Calculated properties

Within DFT-LDA, a sheet of SnGeSe2 (Pmc21) (3 layers) is found to have an energy of cleavage of 0.48 J/m2.
Within PET-OMat-S (machine-learned potential), Al6S7 (P2_1/m) is found to have a frequency of the highest optical mode at Γ in the computed cell of 462.1 cm⁻¹.
Within MS2, ordered Sc0.6In0.2Al0.2N(1 1 0) (I4mm) (film 8.9 angstroms in thickness) is found to have a theoretical direct gap Eg,dir of 1.031 eV.
B substituting for O in AgO (silver(I,III) oxide) (P4_2/mmc) (biaxial ε∥ = -0.8% on (001), 12.5% B) was studied in DFT (PBEsol) (remark: doubtful: the average over energy may be far from the value at the Fermi level itself, and can even change the other way), where its electronic density of states near the Fermi level (within about 0.4 eV) equals 0.408 states/eV per atom.
A 2D slab of SSeZr was studied in DFT (PBEsol), where its theoretical energy band gap equals 0.57 eV.
Within DFT (PBEsol), alpha-sodium disulfide(10-10) (film 17.6 angstroms in thickness) is found to have a theoretical energy band gap of 0.23 eV.
Within PBE+D3(BJ), GaSb3Se2Te4 (Cm) is found to have a theoretical energy band gap of 0.00 eV.
A neutral Mg vacancy in magnesium metagermanate ilmenite (supercell of 40 atoms) was studied in DFT (PBEsol), where its M_tot per cell equals 2 μB and its maximum local spin moment equals 0.243 μB.
A 2D slab of Sb2Se3 (antimony triselenide) (Pnma) (2-layer-thick film) was studied in HSE03, where its ionization potential (IP) equals 5.25 eV. Measurements on Sb2Se3 (orthorhombic, Pbnm setting, Pnma) find an ionisation energy of 5.13 eV ((100) face, XPS valence band edge and secondary electron cut-off).
A neutral Hg self-interstitial in Hg3Se5TeZn3 (P3m1) (supercell size: 36 atoms, reference: pure elements) was studied in PET-OMat-S+D3(BJ) (machine-learned potential), where its formation energy equals 0.60 eV.
A 2D slab of 3R-tungsten disulphide (1L) was studied in PBE0@PBE, where its theoretical direct gap Eg,dir equals 3.111 eV. In experiments on bulk WS2 (3R, R3m), the smallest direct gap is 2.06 eV (77 K, A exciton transition energy, exciton binding not added).
Within DFT-LDA, Zr substituting for Sc in In3O6Sc (R3) (1-in-4 replacement) is found to have a cell parameter a of 5.447 Å, a lattice parameter c of 14.40 Å, a doped-site bond distance d_avg, averaged over the 6 nearest neighbours of 2.104 Å and a change in average atomic volume of 1.393 %.